We ran GGA-PBEsol on CaBi2ZrO6 (R3, No. 146) (at 1.5 GPa) and found that its calculated electronic band gap is 3.13 eV.

When Mg6GaAl (Amm2, No. 38) is calculated with HSE, the calculated electronic band gap is 0.00 eV.

We ran PBEsol+DMFT on NaFe2IO6 (R3, No. 146) and found that its calculated electronic band gap is 3.38 eV.

We ran r²SCAN on MgTi2CSn (P4/mmm) and found that its calculated electronic band gap is 0.00 eV.

When ScPdAg (Fmm2, No. 42) is calculated with HSE, the calculated electronic band gap is 0.00 eV.

We ran optB88-vdW on In2GeS (I-42d) and found that its calculated electronic band gap is 0.00 eV.

When GaAl6N3As4 (R3m, No. 160) (on the lattice of GaAl6N3P4) is calculated with HISS, the calculated electronic band gap is 0.00 eV.

When TiPt2S2Se4 (P3m1) (-1.5% biaxial strain in the (0001) plane, other dimensions held) is calculated with HSE06+D3(BJ), the calculated electronic band gap is 0.00 eV.

We ran HSE on SrMg2Hf2O7 (I4/mmm) and found that its calculated electronic band gap is 5.32 eV.

When LuCoZn (Imma, No. 74) (on the lattice of ScCoZn) is calculated with MGGAC, the calculated electronic band gap is 0.00 eV.

We ran r2SCAN+SOC on YOBr (P4/nmm) (on the lattice of LaOBr) and found that its calculated electronic band gap is 4.26 eV.

We ran AK13 on CdZn3Te4 (P-4m2, No. 115) and found that its calculated electronic band gap is 2.09 eV.

When hawleyite (CdS) (+2% uniaxial strain along [001], other dimensions held) is calculated with HISS, the calculated electronic band gap is 2.50 eV. In experiments on unstrained CdS (sphalerite, F-43m), the band gap is 2.4 eV.

When CsTlO2 (R3m, No. 160) is calculated with SOGGA, the calculated electronic band gap is 1.16 eV.

We ran r²SCAN on MgGePN (I2_12_12_1, No. 24) and found that its calculated electronic band gap is 0.72 eV.

When MgTiRhAl (F-43m, No. 216) is calculated with TPSSh, the calculated electronic band gap is 1.15 eV.

When NiCuAl (Cmcm, No. 63) (+2.4% biaxial strain in the (010) plane) is calculated with DFT-LDA, the calculated electronic band gap is 0.00 eV.

We ran HSE on MoAlOCl4 (C2, No. 5) (on the lattice of MoTlOCl4) and found that its calculated electronic band gap is 0.00 eV.

We ran r²SCAN on Ba2MgS2Br2 (I4/mmm) and found that its calculated electronic band gap is 2.94 eV.

When CaHfIrAl (F-43m, No. 216) is calculated with BEEF-vdW, the calculated electronic band gap is 1.04 eV.

We ran GGA-PBEsol on MgO2 (Immm, No. 71) and found that its calculated electronic band gap is 1.49 eV. When MgO2 (Pa-3) is measured, the optical gap is 4.41 eV (nanostructure, UV-Vis absorption).

We ran HSE on KNa2Au3P2 (R-3m) (+1.5% shear strain between [1-100] and [0001]) and found that its calculated electronic band gap is 0.89 eV.

When CsRbIn2Br6 (Cm) is calculated with DSH, the calculated electronic band gap is 5.24 eV.

When Mg2Pb2SnS5 (R3m, No. 160) (-2.4% uniaxial strain along [0001]) is calculated with vdW-DF-C09, the calculated electronic band gap is 0.49 eV.